First-principles data

Measurements on GaP (F-43m) find a band gap of 2.24 eV (p-type). A neutral gallium monovacancy in zinc blende gallium(III) phosphide (32-atom supercell) was studied in LAK (remark: doubtful: the moment doesn't fit the electron count, so bands are partly filled on this k-mesh), where its computed maximum gap around the Fermi energy equals 1.778 eV and its computed energy of the lowest unoccupied state relative to the highest occupied state equals 0.000 eV.
Within HSE06@PBE, orthorhombic Zn2SSe [C222] (biaxial ε∥ = +0.75% in (110) ∥ {100}_cubic) is found to have a computed maximum gap around the Fermi energy of 2.442 eV and a computed energy of the lowest unoccupied state relative to the highest occupied state of 2.442 eV.
Within HSE06@PBE, monoclinic Sn2GeSi3N8 [Pm] is found to have a computed maximum gap around the Fermi energy of 3.307 eV and a computed energy of the lowest unoccupied state relative to the highest occupied state of 3.307 eV.
A nanosheet of MoW2S5Se was studied in HSE06@PBE, where its computed maximum gap around the Fermi energy equals 2.216 eV and its computed energy of the lowest unoccupied state relative to the highest occupied state equals 2.216 eV.
Within r²SCAN, P substituting for O (site 1 of 4) in Sn3GeO8 [Pmmm] (1 in 16) is found to have a computed maximum gap around the Fermi energy of 0.301 eV and a computed energy of the lowest unoccupied state relative to the highest occupied state of 0.301 eV.
In experiments on undoped LaCuOSe (tetragonal, P4/nmm), the band gap is 2.82 eV (direct). Within PBE, an arsenic-on-selenium substitution in tetragonal lanthanum copper oxyselenide (LaCuOSe) [P4/nmm] (sublattice concentration 1/8) is found to have a computed maximum gap around the Fermi energy of 1.421 eV and a computed energy of the lowest unoccupied state relative to the highest occupied state of 0.000 eV.
An indium-on-zinc substitution (site 3 of 3) in trigonal Zn6Te5Se [P31m] (5.56% In doping) was studied in LDA, where its computed maximum gap around the Fermi energy equals 0.987 eV and its computed energy of the lowest unoccupied state relative to the highest occupied state equals 0.000 eV.
When undoped SiC (2H, P63mc) is measured, the band gap is 3.2 eV. Within PBE+D4, neutral interstitial lithium in 2H-carborundum [P63mc] (36-atom simulation cell, +1.5% equibiaxial strain parallel to (0001)) is found to have a computed maximum gap around the Fermi energy of 2.378 eV and a computed energy of the lowest unoccupied state relative to the highest occupied state of 0.000 eV.
In experiments on Ga2Te5 (I4/m), the smallest direct gap is 1.36 eV (film, optical absorption corrected for scattering). tetragonal digallium pentatelluride (Ga2Te5) [I4/m] was studied in LDA, where its computed maximum gap around the Fermi energy equals 0.741 eV and its computed energy of the lowest unoccupied state relative to the highest occupied state equals 0.741 eV.
In experiments on SiO2 (amorphous), the band gap is 9.3 eV (photoconductivity). beta-cristobalite SiO2 [I-42d] was studied in HSEsol, where its computed maximum gap around the Fermi energy equals 7.499 eV and its computed energy of the lowest unoccupied state relative to the highest occupied state equals 7.499 eV.
A tin-on-silicon substitution (site 3 of 3) in trigonal Si6C5Ge [P31m] (sublattice concentration 1/18) was studied in PBE, where its computed maximum gap around the Fermi energy equals 1.391 eV and its computed energy of the lowest unoccupied state relative to the highest occupied state equals 1.391 eV.
A neutral scandium antisite on the aluminum site in tetragonal AlSc3N4 [I4/mmm] (32-atom supercell) was studied in HSE06, where its computed maximum gap around the Fermi energy equals 1.266 eV and its computed energy of the lowest unoccupied state relative to the highest occupied state equals 1.266 eV.